Crystal	Space group	Case	Functional	Remark	Result	experiment
monoclinic SnTiHf₂S₈	#6	two-dimensional structure, 2L	LDA	doubtful	ionization energy 6.53 eV	-
L12 Pt₃Ni	-	-	GGA-PBEsol	doubtful	energy of mixing from Pt and Ni in the Fm-3m structure -56.54 meV/atom	-
nickel germanide (NiGe)	-	thin film exposing the (001) face, ca. 12 Å thick, outermost germanium exchanged for aluminum	r²SCAN	-	density of states within about 0.2 eV of the Fermi level 0.313 states/eV per atom	-
orthorhombic Al₄CoLa	#51	Vac_Al⁰ (next to 2 Co), 24-site supercell	GGA-PBEsol	-	mean outward shift of the defect site's first shell of neighbours 0.068 Å; largest shift of a host atom 0.114 Å	-
trigonal LuYO₃	#156	-	PBE0	-	theoretical widest gap near the Fermi level 6.534 eV; theoretical gap between filled and empty levels 6.534 eV	-
B2 AlPt	#221	(1 1 0) surface, 6.6 Å thick layer	SevenNet-l3i5 (machine-learned potential)	-	surface energy 1.00 J/m2	-
monoclinic Bi₂Sb₂Se₃Te₃	#12	two-dimensional structure, layer count 1	PET-MAD-S 1.6+D3(BJ) (machine-learned potential)	-	formation energy -0.23 eV/atom	-
clausthalite (lead selenide)	-	(0 0 1) surface, 18.5 Å thick layer	GGA-PBE	-	theoretical smallest direct gap 0.894 eV	bulk PbSe (rocksalt, Fm-3m): smallest direct gap = 0.29 eV (300 K, direct)
tetragonal Mo₂Ti₂CN	#119	-	PET-OMat-S (machine-learned potential)	-	formation energy -0.62 eV/atom	-
tetragonal lithium iron arsenide (LiFeAs)	#129	Ga_Li, 25% Ga doping	r²SCAN	-	density of states within about 0.4 eV of the Fermi level 0.587 states/eV per atom; spin polarisation near the Fermi level -23.47 %; net spin moment of the cell 8.332 μB; largest spin moment on one atom 2.165 μB	-
rhombohedral Al₄CuPt	#166	Cᵢ⁰, 24-site supercell	r2SCAN+SOC	-	density of states within about 0.4 eV of the Fermi level 0.297 states/eV per atom	-
rock-salt barium selenide	-	-	GGA-PBE	-	volume 36.9 Å³/atom	volume = 35.94 Å³/atom (diffraction)
monoclinic Mo₃S₄Te₂	#8	-	MACE-MPA-0+D3(BJ) (machine-learned potential)	without LO-TO splitting	highest zone-center phonon frequency 419 cm-1	-
hexagonal MoSnS₄	#187	Hf_Sn, -2% (0001) epitaxial strain, dopant fraction 1/4	PBE+D3(BJ)	-	lattice constant a 3.300 Å; lattice constant c 12.04 Å; mean distance from the doped site to its 6 nearest neighbours 2.505 Å; change in volume per atom 0.628 %	-
trigonal MoWS₃Se	#156	Bi_Se (next to 3 W), 25% Bi doping	PBE+D3(BJ)	-	theoretical gap between filled and empty levels 0.000 eV	-
CuAu-ordered GaInP₂	-	-	GFN1-xTB (tight binding)	-	volume 24.1 Å³/atom	-